Simulation summary

Within DFT-HSE06, KAl(SO4)2 [C2/m] is found to have a theoretical VBM–CBM gap of 7.85 eV.
Within DFT-r2SCAN, Al5Pt2Ca [#71] is found to have a theoretical VBM–CBM gap of 0.00 eV.
Within GW (G0W0@r²SCAN), BeHgTe2 [#122] is found to have a theoretical VBM–CBM gap of 2.08 eV.
Within DFT-HSE06, CrLiP2S6 [#15] is found to have a theoretical VBM–CBM gap of 3.04 eV.
Nd6PuO12 [R-3] was studied in DFT-r2SCAN (remark: 4f levels left out), where its theoretical VBM–CBM gap equals 0.99 eV.
Within DFT-HSE06, C8H19AlCl2N2 [#4] is found to have a theoretical VBM–CBM gap of 5.38 eV.
Within DFT-HSE06, CaMnCoSi2 [I-4m2] is found to have a theoretical VBM–CBM gap of 0.00 eV.
IrCoV2Si2 [#6] was studied in DFT-r2SCAN, where its theoretical VBM–CBM gap equals 0.49 eV.
Within DFT-HSE06, Rb2NaNpS4 [P2/m] is found to have a theoretical VBM–CBM gap of 1.60 eV.
Within DFT-HSE06, RuLaRa2O6 [#225] is found to have a theoretical VBM–CBM gap of 2.35 eV.
Within r²SCAN+rVV10, VCo2S3 [#11] is found to have a theoretical VBM–CBM gap of 0.25 eV.
Within GW (G0W0@r²SCAN), CdI2-type hafnium(IV) selenide is found to have a theoretical VBM–CBM gap of 1.50 eV. As measured, it has a band gap of 1.0 eV (295 K, scanning tunnelling spectroscopy).
Within DFT-HSE06, lead monosulfide (PbS) [#194] is found to have a theoretical VBM–CBM gap of 1.93 eV. In experiments on PbS (phase not stated), the band gap is 0.41 eV (direct, bulk).
Within DFT-HSE06, FeGeF4 [#15] is found to have a theoretical VBM–CBM gap of 3.62 eV.
C34H18O20Sr5 [P-1] was studied in r²SCAN+rVV10, where its theoretical VBM–CBM gap equals 3.79 eV.
Within DFT-HSE06, ScFeO2Br2 [#25] is found to have a theoretical VBM–CBM gap of 2.80 eV.